DFT results

HSE predicts that a neutral Mg vacancy in KNaMg₂Bi₂ (space group P4mm, no. 99) (24-atom cell) has a calculated widest gap near the Fermi level of 0.348 eV, a calculated gap between filled and empty levels of 0.000 eV and a largest spin moment on one atom of 0.000 μB. HSE06+D3(BJ) gives Cd substituting for Se (site 1 of 2) in epsilon-InSe (space group P-6m2) (1 in 16) a calculated widest gap near the Fermi level of 0.603 eV and a calculated gap between filled and empty levels of 0.000 eV. When undoped InSe (P-6m2) is measured, the band gap is 1.31 eV (4 K, near-band-edge photoluminescence peak). r2SCAN+rVV10 gives As replacing Te (4-fold site) in TaTe₂Br₂ (space group C2/m, no. 12) (1 in 16) a calculated widest gap near the Fermi level of 0.287 eV and a calculated gap between filled and empty levels of 0.000 eV. GGA-PBEsol predicts that Sn replacing Mo in tetragonal SrMoO₄ (1 in 4) has a calculated widest gap near the Fermi level of 3.227 eV and a calculated gap between filled and empty levels of 0.000 eV. HSE predicts that Br substituting for O (site 5 of 5) in BaTiO3 (space group C2221) (1 in 18) has a calculated widest gap near the Fermi level of 3.345 eV and a calculated gap between filled and empty levels of 0.000 eV. Measurements on BaTiO3 (P4mm) find a band gap of 3.3 eV (n-type). HSE gives GaAl₅As₄Sb₂ (space group P3m1, no. 156) a calculated widest gap near the Fermi level of 0.607 eV and a calculated gap between filled and empty levels of 0.607 eV. DD-PBE0 predicts that Ba replacing Ca in Ca₄Bi₆O₁₃ (space group Pm, no. 6) (1 in 8) has a calculated widest gap near the Fermi level of 3.591 eV and a calculated gap between filled and empty levels of 3.591 eV. Measurements on undoped Ca4Bi6O13 (Amm2) find a band gap of 2.82 eV (powder, diffuse reflectance). PBE0 predicts that a neutral I vacancy in Rb₄AuICl₂ (space group P2/m, no. 10) (32-atom cell) has a calculated widest gap near the Fermi level of 2.827 eV, a calculated gap between filled and empty levels of 1.402 eV, a net spin moment of the cell of 1 μB and a largest spin moment on one atom of 0.009 μB. HSE predicts that Zn replacing W (site 2 of 2) in monoclinic WO₃ (space group P2₁/c, no. 14) (1 in 8) (remark: doubtful) has a calculated widest gap near the Fermi level of 0.997 eV. When undoped WO3 (P21/c) is measured, the band gap is 2.6 eV. PBEsol+D3(BJ) gives a neutral Ga antisite on the B site (site 1 of 3) in GaBP₂ (space group Pm, no. 6) (24-atom cell) a calculated widest gap near the Fermi level of 0.301 eV and a calculated gap between filled and empty levels of 0.301 eV. DD-r2SCANH+SOC predicts that a neutral O vacancy in TlSbTeO6 (space group P312) (27-atom cell) has a calculated widest gap near the Fermi level of 4.265 eV and a calculated gap between filled and empty levels of 4.265 eV. HSE gives LaZnSbS (space group R-3m, no. 166) a calculated widest gap near the Fermi level of 0.327 eV and a calculated gap between filled and empty levels of 0.327 eV. vdW-DF-cx gives O substituting for Cl in Cs2SeF2Cl4 (space group I4/mmm) (1 in 16) a calculated widest gap near the Fermi level of 2.311 eV and a calculated gap between filled and empty levels of 0.289 eV. r²SCAN predicts that SrSb2Se4 (space group Fdd2) has a calculated widest gap near the Fermi level of 1.529 eV and a calculated gap between filled and empty levels of 1.529 eV. rVV10 gives a neutral F interstitial in La₂H₂Cl₃I (space group P3m1, no. 156) (32-atom cell) (remark: doubtful: the moment doesn't fit the electron count, so bands are partly filled on this k-mesh) a calculated widest gap near the Fermi level of 3.009 eV and a calculated gap between filled and empty levels of 0.000 eV. HSE predicts that CaCl₂ (space group Pbcn, no. 60) has a calculated widest gap near the Fermi level of 7.055 eV and a calculated gap between filled and empty levels of 7.055 eV. As measured, CaCl2 (Pnnm) has a band gap of 10.5 eV (single crystal, XPS and quantum yield).